GW (G₀W₀@r2SCAN) gives AcInO3 (space group Pnma) (start: r²SCAN) a computed electronic band gap of 4.3 eV.
r2SCAN predicts that Ti4Ir2O (space group Fd-3m) has an E_form of -1.4 eV per atom.
DD-RSH-CAM with spin-orbit coupling gives BiZn2O3(OH)3 (space group P2_1/m) a computed DD-RSH-CAM minimum direct gap minus fundamental gap of 0.05 eV.
r2SCAN+D4 gives Al4SbSiTe3 (space group C2/m) a computed electronic band gap of 1.0 eV.
r2SCAN predicts that ScTaO4 (space group C2/m) has a mass density of 5.87 g cm⁻³, a formation energy ΔE_cp relative to the most competing phases of 29 meV/atom and an E_coh of 7.34 eV per atom.
r2SCAN gives RhPb2 (space group I4/mcm) a V/N of 22 Å^3/atom. Experimentally, RhPb2 (I4/mcm) has a volume of 21.64 Å³/atom (diffraction).
r2SCAN gives Ca3MgTe4O16 (space group P2) a magnetic moment of 0.0 μ_B/atom.
r2SCAN+rVV10 predicts that BaSrZnTeO6 (space group P4/nmm) has an E_form of -2.3 eV per atom.
r2SCAN gives Li10Mg9Ta4O24 (space group P1) a mass density of 5.20 g cm⁻³ and a formation energy ΔE_cp relative to the most competing phases of 9 meV/atom.
PBEsol predicts that Ba2OsO6 (space group Fm-3m) has a bulk modulus K of 64 GPa.
r2SCAN predicts that Ac6AsS5 (space group P-3m1) has a mass density of 7.57 g cm⁻³, a formation energy ΔE_cp relative to the most competing phases of 6 meV/atom, an E_coh of 5.45 eV per atom and a N(E_F) of 0.44 per eV per atom.
LDA predicts that C54 TiGe2 (space group Fddd) has a shear modulus G of 99 GPa and an E-modulus of 238 GPa.